Computed values

monoclinic LiY2RuO6 in #14, on the lattice of LiLa2RuO6
functional: DFT (PBEsol)
maximum atom-resolved spin moment: 1.941 μ_B

trigonal Mo4Cu3Ni3 in #156
functional: MACE-MPA-0 (machine-learned potential)
remark: without LO-TO splitting
highest-frequency Γ mode without LO–TO splitting: 218 cm⁻¹

K3GaH2F4 in C2/m
functional: DFT (PBEsol)
ε(0): 8.7

tetragonal NbW2Co4 in #107
functional: PBEsol+DMFT
largest persistent d-electron local moment in the paramagnet: 1.157 μ_B
largest instantaneous d-shell magnetic moment: 1.727 μ_B
quasiparticle mass enhancement factor m*/mb: 2.494

hexagonal Ba2TlPCl2 in #187, -0.75% uniaxial strain along [1-100]
functional: DFT (PBEsol)
elastic strain energy: 0.216 meV per atom
uniaxial tensile stress (negative in compression): -0.225 GPa

trigonal Ni2Co3Ge in #164
functional: MACE-MPA-0 (machine-learned potential)
lowest zone-centre optic mode frequency (negative when imaginary): 50.56 cm⁻¹

AlB2-type niobium diboride in #191
functional: r2SCAN meta-GGA
DOS within ~0.2 eV of EF: 0.325 states/eV per atom
avg. Fermi velocity vF: 8.587 10⁵ m/s
Hill shear modulus: 211.2 GPa
E_Hill: 512.2 GPa
elastic stiffness c11: 609.3 GPa
elastic stiffness c12: 127.4 GPa
lab value: Young's modulus = 630 GPa

β-zirconium nitride bromide
functional: r²SCAN+D3(BJ)
average volume per atom: 18.7 A^3/atom
lab value: ZrNBr (Pmmn): volume = 21.37 Å³/atom (diffraction)

Sc3Ir2Mg3 in P-62m
functional: MACE-MPA-0 (machine-learned potential)
elastic stiffness c44: 30.32 GPa
Poisson's ratio νH in the Hill approximation: 0.345
longitudinal acoustic velocity (polycrystalline average): 4.400 km/s
transverse wave speed cT in a polycrystalline solid: 2.139 km/s
Debye temperature from elastic wave velocities: 264.9 K

monoclinic ordered BeBr1.5I0.5 in #8, on the lattice of Be2Cl3I
functional: HSE06+BSE
lowest direct exciton binding energy: 1.053 eV
optical gap (lowest bright exciton): 5.322 eV
n(589 nm) with excitonic effects: 2.000

orthorhombic platinum silicide (PtSi) in #62, on the lattice of PuSi
functional: HSE06 hybrid DFT
calculated energy gap: 0.00 eV
lab value: unstrained PtSi (phase not stated): band gap = 0 eV (metallic, no gap)

tetragonal SrPdAl3 in #107
functional: DFT (PBEsol)
formation energy from the elements: -0.53 eV atom⁻¹

C20H28Br2O4 in P21/c
functional: r²SCAN+D3(BJ)
average volume per atom: 9.5 A^3/atom
lab value: volume = 9.72 Å³/atom (100 K, diffraction)

trigonal manganese(II) perrhenate (MnRe2O8) in #164, +0.5% biaxial strain in the (0001) plane
functional: rVV10
remark: not the ground state
maximum atom-resolved spin moment: 4.158 μ_B
elastic strain energy: 0.145 meV per atom
mean in-plane stress σ∥ (positive = tensile): 0.291 GPa

tetragonal Co5GaAs in #123
functional: PET-OMat-S (machine-learned potential)
formation energy from the elements: -0.02 eV atom⁻¹

Pd3Pt2Ni3 in R3m
functional: EAM (force field)
lowest zone-centre optic mode frequency (negative when imaginary): 31.23 cm⁻¹

monoclinic Zr3In2S6 in #12
functional: PET-OMAD-S (machine-learned potential)
average volume per atom: 22.6 A^3/atom

orthorhombic K2TlPO4 in #44
functional: RS-DDH
calculated energy gap: 6.27 eV

monoclinic O2IF in #9
functional: r²SCAN+D3(BJ)
remark: doubtful
electron effective mass: 0.90 m_0

tetragonal La2Lu2In2O in #139
functional: DFT (PBEsol)
average volume per atom: 25.4 A^3/atom

ZrS2, sheet
functional: DFT (PBEsol)
average in-plane Young's modulus Y2D: 75.73 N/m

trigonal CdPbTeO6 in #149
functional: DFT-LDA
DOS within ~0.2 eV of EF: 0.458 states/eV per atom

monoclinic C4H8N2O4 in #12, at 6 GPa
functional: HSE06+D3
average volume per atom: 7.8 A^3/atom
lab value: C4H8N2O4 (C2/m) at ambient pressure: volume = 9.35 Å³/atom (diffraction)

orthorhombic Pd2Bi in #36, on the lattice of Pd2Sb
functional: r2SCAN meta-GGA
avg. NN distance rNN: 2.685 Å
mean first-shell distance ⟨R⟩ for the Bi site: 2.745 Å

tetragonal silicon disulfide, at 1.5 GPa
functional: DD-PBE0
calculated energy gap: 4.39 eV

cubic methane (CH4) in #217, at 1.5 GPa
functional: rVV10
remark: without LO-TO splitting
highest-frequency Γ mode without LO–TO splitting: 3086 cm⁻¹

rhombohedral Pb2SiC in #160, at 1.5 GPa
functional: r²SCAN+rVV10
DOS within ~0.2 eV of EF: 0.286 states/eV per atom

Mg2TaO3 in P-3m1
functional: SevenNet-0 (machine-learned potential)
elastic stiffness c11: 287.1 GPa
elastic stiffness c12: 196.2 GPa
elastic stiffness c13: 110.7 GPa
elastic stiffness c33: 314.1 GPa
elastic stiffness c44: 12.97 GPa

trigonal Mg2Be4Se3Te3 in #156
functional: PET-OMat-S (machine-learned potential)
formation energy from the elements: -0.64 eV atom⁻¹

monoclinic C6F4I2 in #14, +1% biaxial strain in the (001) plane
functional: HSE06+D3
cell parameter a: 8.227 Å
b-axis lattice constant: 6.119 Å
c lattice constant: 9.135 Å
density: 2.962 g cm⁻³
avg. NN distance rNN: 1.466 Å
shortest F–X distance (X in the first shell): 1.336 Å
lab value: C6F4I2 (P21/c): a = 6.219, b = 11.617, c = 5.788 Å (180 K, X-ray diffraction, on the paper's own axes)

orthorhombic La4PtO8 in #65
functional: DFT (PBEsol)
formation energy from the elements: -2.76 eV atom⁻¹

orthorhombic TiCoSi in #62
functional: LDA (VWN)
DOS within ~0.4 eV of EF: 0.769 states/eV per atom